Computed values

GGA-PBE predicts that CoPt3Si4 (cobalt platinum silicide) in Pm has an atomic volume of 14.5 Å³ per atom.
As measured, unstrained Te (P3121) has a volume of 33.94 Å³/atom (diffraction). MS2 predicts that t-tellurium (+1.5% biaxial strain in the (10-10) plane) has an atomic volume of 32.9 Å³ per atom.